Task: estimate the mBEEF result for YTiCu6 [Pmm2] (remark: doubtful: it includes the strain energy of another functional's geometry).
Answer: enthalpy of formation -0.15 eV per atom

Q: What does rVV10 give for C<sub>12</sub>H<sub>16</sub>NiO<sub>2</sub>S<sub>8</sub> [P-1] (2 GPa)?
A: The atomic volume is 10.9 Å^3/atom.
When C12H16NiO2S8 (P-1) at ambient pressure is measured, the volume is 12.35 Å³/atom (150 K, diffraction).

Q: What does LAK give for silver gallium selenide (AgGaSe<sub>2</sub>) [P4<sub>2</sub>/m]?
A: The atomic volume is 33.4 Å^3/atom.
Experimentally, AgGaSe2 (I-42d) has a volume of 24.26 Å³/atom (diffraction).

Task: estimate the PET-OMat-S (machine-learned potential) result for Ta<sub>2</sub>FeSi<sub>2</sub> [P4/mbm] (remark: without LO-TO splitting).
Answer: highest phonon wavenumber at q = 0 (without LO–TO splitting) 464 1/cm

Task: estimate the GGA-PBEsol result for KMn2Br7 [Cmmm] (remark: not the ground state).
Answer: softest optical mode frequency at q = 0 (negative if unstable) -57.37 1/cm

Q: What does DFT-LDA give for Mg<sub>4</sub>ZrAg<sub>5</sub> [P4/mmm] (biaxial ε<sub>∥</sub> = +1%, (110) plane)?
A: The theoretical electronic band gap is 0.00 eV.

Q: What does rVV10 give for C4H6N6Se3 [C2/c]?
A: The enthalpy of formation is 0.05 eV per atom.

Task: estimate the WC result for SrAl<sub>2</sub>ZrO<sub>6</sub> [R32] (remark: doubtful: it includes the strain energy of another functional's geometry).
Answer: enthalpy of formation -3.21 eV per atom

Q: What does GGA-PBEsol give for CrRh<sub>4</sub>RuAl<sub>2</sub> [P4/mmm]?
A: The crystal density is 9.629 g/cm3, the average nearest-neighbor distance is 2.618 Å, the lattice constant a is 3.857 Å, the c-axis length is 7.172 Å and the avg. NN distance at the Ru site (8 neighbors) is 2.664 Å.

Q: What does GGA-PBEsol give for Zr<sub>3</sub>GaN [Cmcm] ([001] axis strained uniaxially by +1%)?
A: The DOS within ~0.2 eV of E<sub>F</sub> is 0.603 states/eV per atom, the strain energy E<sub>s</sub> is 1.181 meV per atom and the axial stress under uniaxial loading (tensile positive) is 2.273 GPa.

Q: What does GGA-PBEsol give for CsNa2AsO4 [I-42m]?
A: The incompressibility is 44 GPa.

Q: What does r²SCAN give for SrCaAg<sub>2</sub>AsP [P-3m1] (biaxial ε<sub>∥</sub> = +1.5%, (0001) plane)?
A: The theoretical electronic band gap is 0.23 eV.

Task: estimate the rev-vdW-DF2 result for WTiMo2Te8 [Imm2, no. 44].
Answer: enthalpy of formation -0.27 eV per atom

Q: What does r²SCAN give for SrOsF<sub>6</sub> [R-3] (using the BaOsF<sub>6</sub> cell parameters)?
A: The net spin moment is 0.25 Bohr magnetons per atom.

Task: estimate the PET-OMat-S (machine-learned potential) result for SrMg<sub>2</sub>Ni [Cmcm].
Answer: incompressibility 34 GPa

Task: estimate the GGA-PBEsol result for SnTl<sub>2</sub>GeP<sub>4</sub> [Fmm2].
Answer: enthalpy of formation 0.17 eV per atom

Q: What does HSE06+D3 give for Li<sub>2</sub>TiCl<sub>6</sub> [P-31m] (using the Li<sub>2</sub>TiBr<sub>6</sub> cell parameters)?
A: The theoretical electronic band gap is 3.63 eV.

Q: What does GGA-PBEsol give for Ru3Co3Ni [I4mm] (remark: doubtful)?
A: The net spin moment is 0.51 Bohr magnetons per atom.

Q: What does PBEsol+SOC give for Fe<sub>2</sub>NiZnC [P4/mmm]?
A: The DOS within ~0.2 eV of E<sub>F</sub> is 0.807 states/eV per atom, the largest local magnetic moment (spin contribution) is 1.354 μ_B and the maximum absolute local orbital moment is 0.019 μ_B.

Task: estimate the GGA-PBEsol result for TiSnPt<sub>2</sub>S<sub>8</sub> [C2/m].
Answer: electron effective mass 0.36 m_e

Q: What does MACE-MPA-0 (machine-learned potential) give for Mn<sub>3</sub>Co<sub>4</sub>Ga [P4/mmm]?
A: The incompressibility is 180 GPa.

Q: What does HSE give for Ru<sub>5</sub>Au [P4/mmm] (using the Pt<sub>5</sub>Au cell parameters)?
A: The theoretical electronic band gap is 0.00 eV.

Task: estimate the r²SCAN result for Hf<sub>3</sub>ZrIn<sub>2</sub>C<sub>2</sub> [P-3m1] (P-3m1 ordering, 0% unlike pairs).
Answer: atomic volume 17.7 Å^3/atom

Q: What does r²SCAN give for Zn2SnGeAs4 [Ama2]?
A: The crystal density is 5.366 g/cm3, the average nearest-neighbor distance is 2.453 Å, the lattice constant a is 8.173 Å, the b-axis lattice constant is 8.150 Å and the c-axis length is 11.55 Å.

Task: estimate the GGA-PBEsol result for VNiGe [P-6m2].
Answer: enthalpy of formation -0.32 eV per atom

Task: estimate the GGA-PBEsol result for InAlWO6 [P-31c, no. 163].
Answer: theoretical electronic band gap 2.53 eV

Task: estimate the SevenNet-l3i5 (machine-learned potential) result for RuNi<sub>2</sub>Al<sub>3</sub> [P4/mmm].
Answer: Hill shear modulus 48.42 GPa, aggregate Young's modulus Y (VRH) 131.3 GPa, C<sub>11</sub> 201.7 GPa, C<sub>12</sub> 133.5 GPa, C<sub>13</sub> 121.5 GPa and C<sub>33</sub> 209.9 GPa

Q: What does HSE give for NaCdI<sub>3</sub> [R-3] (biaxial ε<sub>∥</sub> = +2%, (0001) plane)?
A: The electron effective mass is 0.29 m_e.

Q: What does HSE give for Ag<sub>3</sub>HfCl<sub>7</sub> [Cm]?
A: The theoretical electronic band gap is 4.02 eV.

Q: What does r²SCAN give for Mg<sub>2</sub>HgS<sub>2</sub>Te [I-4m2]?
A: The enthalpy of formation is -0.96 eV per atom.

Task: estimate the GGA-PBEsol result for Co<sub>3</sub>Ga [I4/mmm] (using the Rh<sub>3</sub>Ga cell parameters).
Answer: net spin moment 1.11 Bohr magnetons per atom

Q: What does r²SCAN give for Ge5Si2 [R3m] (at 3 GPa)?
A: The theoretical electronic band gap is 0.60 eV.